{"compound": "MgZn3Se4", "space_group": "P3m1", "system": "+4.5% biaxial strain in the (0001) plane", "method": "LDA", "strain-induced change in total energy [meV per atom]": 32.09, "half-trace of the in-plane stress tensor (compression negative) [GPa]": 4.843}
{"compound": "SrZrNi₄P₄", "space_group": "C2/m", "system": "biaxially strained by -1.5% in the (100) plane, cell otherwise fixed", "method": "GGA-PBEsol", "mean density of states in a window of roughly ±0.2 eV centred on EF [states/eV per atom]": 0.314, "strain-induced change in total energy [meV per atom]": 6.952, "half-trace of the in-plane stress tensor (compression negative) [GPa]": -5.683}
{"compound": "RbKH₄N₂", "space_group": "Pm", "method": "LDA", "length of lattice vector a [Å]": 4.553, "length of lattice vector b [Å]": 3.688, "lattice constant c [Å]": 6.095, "density [g/cm3]": 2.567, "mean nearest-neighbour distance [Å]": 1.465, "lattice angle β of the conventional cell [°]": 98.19}
{"compound": "MgS", "space_group": "P63mc", "measured": "MgS (Fm-3m): volume 17.61 Å³/atom (diffraction)", "method": "GGA-PBE", "V/N [Å³ per atom]": 23}